DFT (r2SCAN) predicts that the (130) surface of Y3Ir3Al (space group Cmcm) has a vacuum work function of 3.53 eV. r2SCAN+rVV10 predicts that the (110) surface of AgInTe2 (space group I-42d) has an ionisation energy of 5.38 eV. Slack's formula on r2SCAN's elastic constants predicts that iron diboride (space group Pnma) has a lattice thermal conductivity estimated with the Slack equation at 300 K of 90.8 W m⁻¹ K⁻¹. DFT (r2SCAN) gives the (001) surface of Zr4Cd2O (space group C2/m) an E_surf of 1.41 J m-2. DFT (r2SCAN) predicts that In8Tc(PF6)7F6 (space group P1) has a ΔHf of -2.58 eV/atom. DFT (r2SCAN) gives Mg₂Pd₅Cd (space group Pbam) a crystal density of 9.12 g cm⁻³, a formation energy ΔEcp relative to the most competing phases of 2 meV atom⁻¹, a crystal binding energy relative to isolated atoms of 3.68 eV/atom and an electronic density of states at the Fermi level N(EF) of 0.34 per eV per atom. r2SCAN+U predicts that BaY7Mo8F48 (space group R-3) has a modulus of rigidity of 13 GPa and an elastic modulus of 24 GPa. the study of adsorption in HSE06 (starting from r2SCAN's structures) predicts that a (001) slab of tetragonal dysprosium orthoniobate has an OH adsorption energy (HSE06) of 1.79 eV. DFT (r2SCAN) predicts that a (101) slab of Ta₂OsB₂ (space group P4/mnc) has a vacuum work function of 4.56 eV. r2SCAN+rVV10 predicts that Re3Ni (space group Pmmn) has a V/N of 13.5 Å3/atom. the study of doping limits (r2SCAN, against HSE06's band edges) predicts that LiCuAl₂Te₄ (space group I4̄) has an n-type doping limit below the conduction band minimum of 1.32 eV and a p-type doping limit above the VBM of 0.09 eV. DFT (r2SCAN) gives body-centered cubic elemental tantalum a V/N of 18.0 Å3/atom. In experiments on it, the volume is 18.01 Å³/atom (diffraction). r2SCAN, for its lowest face gives SrNiSi₃ (space group I4mm) a γs of 0.94 J m-2 and a WF of 3.68 eV. r2SCAN+rVV10 gives ZnZrCl6 (space group P-31c) a V/N of 24.8 Å3/atom. hybrid DFT (HSE06) predicts that KLuZnSe₃ (space group Cmcm) has a ΔHf of -1.55 eV/atom. DFT (r2SCAN) gives NbWNi₆ (space group Pmm2) a compression modulus of 251 GPa. r2SCAN+rVV10 gives neutral V_{Cu} in Cu₄HfTe₄ (space group P4̄3m) (copper-rich environment) an energy of formation of -0.27 eV. RPBE gives the (311) surface of Er2Pd5Au5 (space group C2/m) an E_surf of 0.84 J m-2. RPBE predicts that a (0001) slab of Zr₅Al₂C₃ (space group R3̄m) (remark: on the Zr side of (0001), next to Zr) has a RPBE dissociative adsorption energy of H₂ (adjacent fragments) of -2.10 eV. r2SCANh predicts that ZnMn2Se4 (space group Fd-3m) has a V/N of 21.8 Å3/atom. DFT (r2SCAN) predicts that a (110) slab of Nb₅Ge (space group Cmmm) has an E_surf of 2.19 J m-2. DFT (r2SCAN) gives neutral Vac_{Bi} in Bi₂₅VO₄₀ (space group C2) a vacancy-induced change in total magnetic moment of 0.00 μ_B. DFT (r2SCAN) gives Ir₅Pd (space group Cmmm) a crystal density of 20.66 g cm⁻³, a formation energy ΔEcp relative to the most competing phases of 90 meV atom⁻¹, a crystal binding energy relative to isolated atoms of 6.50 eV/atom and an electronic density of states at the Fermi level N(EF) of 1.09 per eV per atom. r2SCAN+U predicts that TiV₃O₉ (space group P2₁/c) has a ΔHf of -2.53 eV/atom. DFT (r2SCAN) predicts that a (011̄2) slab of Ra₅Nb₄O₁₅ (space group P3̄m1) has an E_surf of 0.77 J m-2. HSE06 with spin-orbit coupling where it matters, at 300 K gives cubic ruthenium diselenide a density of states effective mass of holes calculated with the HSE06 hybrid functional of 8.87 m0. learned potential, on a structure that it relaxed and DFT didn't predicts that the (010) surface of TiGeSi (space group Cmcm) (slab: large) has an O adsorption energy from a machine-learned potential (geometry optimized with that potential, not DFT) of 0.21 eV. hybrid DFT (HSE06) gives BaMo(PO₄)₂ (space group C2/m) a computed direct band gap of 2.10 eV and a crystal density of 4.09 g cm⁻³. the RPA on the rivals' mixture (on r2SCAN's orbitals) gives Ag₂HgSiTe₂Se₂ (space group C2) an E_RPA(compound) − E_RPA(competing phases) of 65 meV atom⁻¹. hybrid DFT (HSE06) gives monoclinic Sr₂CaWO₆ an electron complexity factor (HSE06) of 1.1, an effective mass m* of electrons along the axis of smallest mass from the HSE06 hybrid functional of 0.93 m0, a HSE06 electron effective mass along the heaviest direction of 1.63 m0, a minimum vertical separation between the two lowest conduction bands near the CBM (HSE06) of 0.05 eV, an assured electron Fermi-surface complexity factor Nv*K* at the HSE06 level of 1 and an assured DOS mass md* for electrons from HSE06 of 1.11 m0. DFT (r2SCAN) gives Be4Te3Se (space group P-4m2) an ε_elec from r2SCAN of 6.60. r2SCAN+rVV10 gives KLi₆TaO₆ (space group R3̄m) a crystal density of 4.30 g cm⁻³, a formation energy ΔEcp relative to the most competing phases of -32 meV atom⁻¹ and a crystal binding energy relative to isolated atoms of 5.00 eV/atom.